We ran r²SCAN on IrPdNi4Ge4Si2 (I4mm) (+2.4% biaxial strain in the (100) plane) and found that its N(E) within ~0.4 eV of EF is 0.464 states/eV per atom, its strain energy per atom is 11.69 meV atom⁻¹ and its avg. in-plane stress (+ = tension) is 5.539 GPa.
We ran r²SCAN on cubic Sn₃Ga (Pm-3m, #221) and found that its density is 7.000 g/cm3, its mean NN distance is 3.293 Å, its lattice parameter along the a axis is 4.657 Å and its average Sn-site bond length (12 nearest neighbors) is 3.293 Å.
When monoclinic Ag₃P₁₁ (Cm, #8) (ε_biax = -1.5% in the (001) plane) is calculated with r²SCAN, the atomic volume is 20.1 Å³ per atom. When unstrained Ag3P11 (Cm) is measured, the volume is 20.31 Å³/atom (diffraction).
We ran r²SCAN on Nd2MnO4 (I4/mmm) and found that its net spin moment is 1.57 μ_B/atom.